Calculated properties

Q: What does an optimally tuned hybrid with spin-orbit coupling give for gamma-silver tungstate (No. 227) (on the r2SCAN structure)?
A: The calculated minimum direct band gap is 4.70 eV.
Experimentally, it has a band gap of 3.21 eV (powder, diffuse reflectance).

Q: What does B3LYP give for rock-salt RbH (Fm-3m)?
A: The calculated minimum direct band gap is 4.40 eV.
Experimentally, it has an optical gap of 4.91 eV (at an unstated temperature, by optical transmission).

Q: What does HSEsol give for rock-salt CoO (Fm-3m)?
A: The calculated minimum direct band gap is 4.02 eV.

Q: What does HSE06 give for cotunnite-type thorium disulfide?
A: The calculated minimum direct band gap is 1.80 eV.